1. NaPF6 (Fm-3m): DFT (PBE) cell volume per atom 15.7 Å^3/atom [measured: volume = 13.79 Å³/atom (diffraction)]